{"compound": "cubic Nb6AlTe", "space_group": "Pm-3, #200", "method": "linear response in r2SCAN", "electron-phonon coupling parameter λ_el-ph": 1.48}
{"compound": "orthorhombic Ra2AuTl", "space_group": "Amm2, #38", "method": "linear response in PBEsol", "electron-phonon coupling parameter λ_el-ph": 0.44}
{"compound": "BaPtSb", "space_group": "P63/mmc", "method": "linear response in PBEsol", "electron-phonon coupling parameter λ_el-ph": 0.85}
{"compound": "tetragonal Ti3Cd2", "space_group": "I4/mmm, #139", "method": "linear response in PBEsol", "electron-phonon coupling parameter λ_el-ph": 0.35}
{"compound": "tetragonal LiPd2H2", "space_group": "I4/mmm, #139", "method": "linear response in r2SCAN", "electron-phonon coupling parameter λ_el-ph": 0.47}
{"compound": "tetragonal ThGa2", "space_group": "I41/amd, #141", "method": "linear response in PBEsol", "electron-phonon coupling parameter λ_el-ph": 0.07}
{"compound": "B2 RhBe", "method": "linear response in r2SCAN", "electron-phonon coupling parameter λ_el-ph": 0.36}
{"compound": "cubic LiIr2Si", "space_group": "Fm-3m, #225", "method": "linear response in r2SCAN", "electron-phonon coupling parameter λ_el-ph": 0.14}
{"compound": "half-Heusler CuCdSb", "method": "linear response in r2SCAN", "electron-phonon coupling parameter λ_el-ph": 0.32}
{"compound": "Mo3Re", "space_group": "R-3m", "method": "linear response in PBEsol", "electron-phonon coupling parameter λ_el-ph": 0.99, "measured": "Mo0.75Re0.25 (alloy, Im-3m): electron–phonon coupling constant = 0.742 (by McMillan's formula, McMillan formula)"}
{"compound": "orthorhombic RuRhAs2", "space_group": "Pmn21, #31", "method": "linear response in r2SCAN", "electron-phonon coupling parameter λ_el-ph": 0.50}
{"compound": "Sr6GaGe", "space_group": "P-6", "method": "linear response in PBEsol", "electron-phonon coupling parameter λ_el-ph": 0.19}